Simulation summary

crystal  symmetry  system  theory  remark  result  measured
magnesium silicide (Mg2Si)  Pnma  at 12 GPa  r2SCAN meta-GGA  -  volume 16.8 Å³ per atom  Mg2Si (Fm-3m) at ambient pressure: volume 21.34 Å³/atom (diffraction)
BaPtTeO6  P312  -  r2SCAN meta-GGA  -  bulk modulus 103 GPa  -
Ba6MoWO12  R-3  -  HSE06 hybrid DFT  -  volume 18.3 Å³ per atom  -
Fe3C2  Cmcm  -  HISS  doubtful: it relaxed to a cell whose proportions differ from the given one's by over 8%  volume 9.6 Å³ per atom  -